Q: What does DFT-PBE give for the (100) surface of Au3In [Pmmn] (9.4 Å film) (remark: doubtful: it includes the strain energy of another functional's geometry)?
A: The surface energy is 0.52 J/m².

Task: estimate the DFT (LDA) result for the Fe1 Pd1(112̄0) surface [R3̄m] (5.3 Å film) (remark: doubtful: it includes the strain energy of another functional's geometry).
Answer: surface energy 2.39 J/m²

Task: estimate the SevenNet-l3i5 (machine-learned potential) result for the (010) surface of Ta3CN2 [Amm2] (9.1 Å film).
Answer: surface energy 2.47 J/m²

Q: What does DFT-r2SCAN give for the C1 Ti2(001) surface [Fd3̄m] (6.5 Å film)?
A: The work function is 3.82 eV.

Task: estimate the DFT (LDA) result for the Co1 Ni3 Si2(010) surface [P2₁/m] (5.5 Å film).
Answer: work function 5.08 eV

Q: What does DFT-r2SCAN give for the Si(111) surface (6.3 Å film, hydrogen-capped)?
A: The ionization potential is 5.06 eV.

Task: estimate the DFT-PBE result for the (110) surface of L10 FeNi [P4/mmm] (7.0 Å film).
Answer: density of states within about 0.2 eV of the Fermi level 1.107 states/eV per atom, spin polarisation near the Fermi level -66.25 % and largest spin moment on one atom 2.943 μB

Task: estimate the DFT (LDA) result for Sb substituting for Mo (next to 2 Mo, 2 Se and 4 Te) in MoSeTe [Pm] (12.5% Sb).
Answer: density of states within about 0.4 eV of the Fermi level 0.411 states/eV per atom

Task: estimate the rigid-ion Morse (force field) result for ZnO [P42/mnm].
Answer: volume 12.1 Å³ per atom
In the lab, ZnO (P63mc) shows a volume of 11.90 Å³/atom (293 K, diffraction).

Task: estimate the DFT (LDA) result for neutral interstitial H (Hᵢ) in Ga2 S2 Se2 Zn1 [Cmm2] (28-atom cell).
Answer: largest shift of a host atom 0.276 Å

Q: What does LAK give for the (11-20) surface of Cd5S2SeTe2 [R3m] (8.7 Å film) (remark: doubtful: it includes the strain energy of another functional's geometry)?
A: The surface energy is 0.29 J/m².

Q: What does PBE+D3(BJ) give for a sheet of SnO [Pmn21] (3 layers)?
A: The ionization potential is 4.96 eV.
When SnO (P4/nmm) is measured, the ionisation energy is 4.65 eV (film, p-type, measured in air, photoelectron spectroscopy in air).

Q: What does revPBE+D3(BJ)+SOC give for a sheet of PbSiCS [R3m] (2 layers) (remark: doubtful)?
A: The electron affinity is 3.70 eV.

Q: What does DFT-r2SCAN give for the Au1 Pd1 Sn8(010) surface [C222] (11.5 Å film)?
A: The work function is 4.13 eV.

Task: estimate the RPBE result for the Al1 As2 In2 Sb1(100) surface [Imm2] (8.7 Å film).
Answer: theoretical band gap 0.97 eV

Task: estimate the DFT-PBE result for the Ti1 W4(100) surface [C2/m] (12.8 Å film).
Answer: work function 4.44 eV